Calculated properties

formula  symmetry  system  theory  remark  magnetic moment [μB per atom]  experiment
trigonal FeS3SeW  #156  at 1.5 GPa  DFT (r2SCAN)  -  0.32  -
monoclinic FeLiO8S2  #4  -  PBE+U  -  0.00  -
vanadium tin sulfide (VSnS4)  -  2D sheet  DFT-PBEsol  -  0.12  -
vanadium niobium sulfide (VNbS4)  -  2D sheet, +2% biaxial strain in its plane  DFT-PBEsol  -  0.16  -
rhombohedral lithium nickel titanium oxide (Li2NiTi3O8)  #146  -  PBE+U  -  0.00  -
hexagonal SbSe4V  #187  on the lattice of SbVS4  PBE+D3(BJ)  -  0.11  -
monoclinic potassium thallium vanadium oxide (K5TlV2O7)  #7  -  PBE+U  -  0.13  -
tetragonal lanthanum bismuth titanium oxide (LaBiTi2O6)  #123  -  DFT-PBE  -  0.04  -
MnFe2Si  Fm-3m  -  DFT (r2SCAN)  not the ground state  1.37  saturation moment per atom 0.4625 μB (2 K, spontaneous magnetization)
tetragonal molybdenum(IV) oxide  -  -  DFT-PBEsol  -  0.61  -
tetragonal lead iron niobium oxide (Pb2FeNbO6)  #123  +1.6% uniaxial strain along [001], other dimensions held  DFT (LDA)  -  0.36  -
CsCl-type zirconium cobalt  -  -  DFT-PBEsol  -  0.21  -